wurtzite AlSb (space group P63mc, #186)
functional: r²SCAN
remark: without LO-TO splitting
highest phonon wavenumber at q = 0 (without LO–TO splitting): 325 cm⁻¹
observed: AlSb (F-43m): highest zone-centre phonon = 319 cm⁻¹ (infrared reststrahlen reflectivity)

In2AlP3 (indium aluminum phosphide) (space group P-3m1, #164)
functional: LDA
heat of formation: -0.14 eV atom⁻¹